At the MS-PBEl level, NbSrPO2 [#123] shows a V/N of 17 Å³/atom. According to vdW-DF2, MgPb3Sn2Se6 [P3m1] has a V/N of 30 Å³/atom. According to r2SCAN+rVV10, Nb2SSeTe2 [#156] (P3m1 order with 20% unlike pairs) has a V/N of 24 Å³/atom. At the SevenNet-0 (machine-learned potential) level, Mg6Te5Se [#12] shows a V/N of 26 Å³/atom. At the DFT-r2SCAN level, SC16 GaAs [Pa-3] (-3% uniaxial strain along [111]) shows a V/N of 21 Å³/atom. Experimentally, unstrained GaAs (F-43m) has a volume of 22.59 Å³/atom (diffraction). According to PET-OMAD-S (machine-learned potential), BaCaZn2Bi4 [Imma] has a V/N of 29 Å³/atom. At the DFT-r2SCAN level, rutile titanium dioxide [#136] shows a V/N of 10 Å³/atom. When TiO2 (P42/mnm) is measured, the volume is 10.41 Å³/atom (diffraction). At the DFT-PBEsol level, RuTa2Hf3N6 [#156] shows a V/N of 11 Å³/atom. At the DFT-PBEsol level, Al5Pt4Ge [#65] shows a V/N of 15 Å³/atom. According to DFT-r2SCAN, NbAu3S3Se [#160] has a V/N of 26 Å³/atom. At the PET-OMAD-S (machine-learned potential) level, Hg2Au2Ca3Sb4 [#164] shows a V/N of 26 Å³/atom. At the DFT-PBEsol level, Bi2LaO4Cl [#123] shows a V/N of 17 Å³/atom.